| Compound | Space group | Case | Theory | Remark | Result | experiment |
|---|---|---|---|---|---|---|
| Pb2SnZrO6 | P4/mmm | - | SevenNet-l3i5 (machine-learned potential) | - | lowest optical phonon at the zone centre (negative if imaginary) -117.4 cm⁻¹ | - |
| LaMnAl$_{4}$ | Pmma, #51 | - | GGA-PBE | - | formation energy -0.36 eV per atom | - |
| PbSi3C2Ge2 | P3m1 | - | GFN1-xTB (tight binding) | without LO-TO splitting | highest zone-center phonon frequency 720 cm⁻¹ | - |
| trigonal tellurium | - | pressurized to 1.5 GPa | PBE+D3(BJ) | without LO-TO splitting | highest zone-center phonon frequency 128 cm⁻¹ | Te (P3221) at ambient pressure: highest zone-centre phonon = 142 cm⁻¹ (Raman) |
| MgSnO$_{2}$ | P2$_{1}$/m, #11 | - | PET-OMat-S (machine-learned potential) | - | volume 17.0 Å³ per atom | - |
| TiSnS$_{4}$ | - | atomically thin sheet, biaxially strained in plane by -2.4% | r²SCAN | doubtful: the gap is so narrow that the bands may be crossed or inverted | calculated smallest direct gap 0.899 eV | - |
| ordered CdS$_{0.5}$Se$_{0.5}$ | P$\bar{4}$m2, #115 | +3% equibiaxial strain in (110), other strain components zero | LDA | - | calculated smallest direct gap 0.372 eV | - |
| Li$_{3}$AgCl$_{3}$Br | I4mm, #107 | uniaxial ε_[110] = +2%, ε$_{⊥}$ = 0 | GGA-PBE | doubtful | longest distance from Cl to its first shell of neighbours 2.912 Å | - |
| Hf$_{2}$ZrCr$_{2}$N$_{5}$ | R3m, #160 | biaxially strained by +0.5% in the (0001) plane | TPSS | - | density of states within about 0.2 eV of the Fermi level 0.249 states/eV per atom; spin polarisation near the Fermi level -35.22 %; largest spin moment on one atom 2.444 μB | - |
| RuCoNi | C2/m, #12 | uniaxially strained by +1.5% along [010] | r²SCAN | - | lattice constant a 9.244 Å; lattice constant b 2.670 Å; lattice constant c 5.994 Å; density 10.21 g/cm³; mean distance to the nearest neighbour 2.467 Å; shortest distance from Ru to its first shell of neighbours 2.549 Å | - |
| Ba5Mg4Eu4 | I4/m | - | PBE+U | - | net magnetic moment 2.44 μB per atom | - |
| Cs$_{3}$CuS | P6$_{3}$/mmc, #194 | - | GGA-PBEsol | - | volume 50.5 Å³ per atom | - |
| PdCo3GeSi3 | Pm | - | r²SCAN | - | calculated band gap 0.00 eV | - |
| Fe3SnGe | R3m | - | GGA-PBE | - | lattice constant a 5.183 Å; lattice constant c 19.32 Å; density 7.955 g/cm³; mean distance to the nearest neighbour 2.553 Å; shortest distance from Sn to its first shell of neighbours 2.601 Å; longest distance from Sn to its first shell of neighbours 2.774 Å | - |
| Co$_{2}$HfSi$_{2}$ | I4/mmm, #139 | biaxially strained by +2.4% in the (001) plane | GGA-PBEsol | - | strain normal to the (001) plane -2.033 % | - |
| AlAgTe2 | P-421m | - | r²SCAN | - | density 6.216 g/cm³; mean distance to the nearest neighbour 2.781 Å; lattice constant a 7.161 Å; lattice constant c 4.064 Å; mean distance from the Al site to its 6 nearest neighbours 2.907 Å | - |
| TaNb$_{5}$N$_{6}$ | Cm, #8 | - | PET-OMAD-S (machine-learned potential) | - | shear modulus (Hill average) 172.8 GPa; Young's modulus (Hill average) 434.2 GPa | - |
| Fe$_{2}$Sb | P4/nmm, #129 | - | PET-OMat-S (machine-learned potential) | - | volume 15.7 Å³ per atom | - |
| cubic perovskite lanthanum aluminate | - | lattice parameters set to YAlO$_{3}$ values | MACE-MPA-0 (machine-learned potential) | without LO-TO splitting | highest zone-center phonon frequency 731 cm⁻¹ | - |
| Ho$_{2}$Mn$_{5}$Rh$_{6}$Co$_{6}$ | R3m, #160 | - | GGA-PBE | - | lattice constant a 8.740 Å; lattice constant c 12.10 Å | - |
| Ni$_{4}$SiV$_{3}$ | Pm, #6 | - | PET-OMat-S (machine-learned potential) | - | volume 11.8 Å³ per atom | - |
| ordered In$_{0.75}$Ga$_{0.25}$AlO$_{3}$ | R3, #146 | - | revPBE | - | calculated smallest direct gap 2.874 eV | - |
| Zr$_{5}$C$_{2}$N$_{3}$ | C2/m, #12 | - | revPBE | - | formation energy -1.53 eV per atom | - |
| Sn$_{2}$Ge$_{3}$Pb$_{3}$ | P3m1, #156 | - | MACE-MPA-0 (machine-learned potential) | - | volume 33.2 Å³ per atom | - |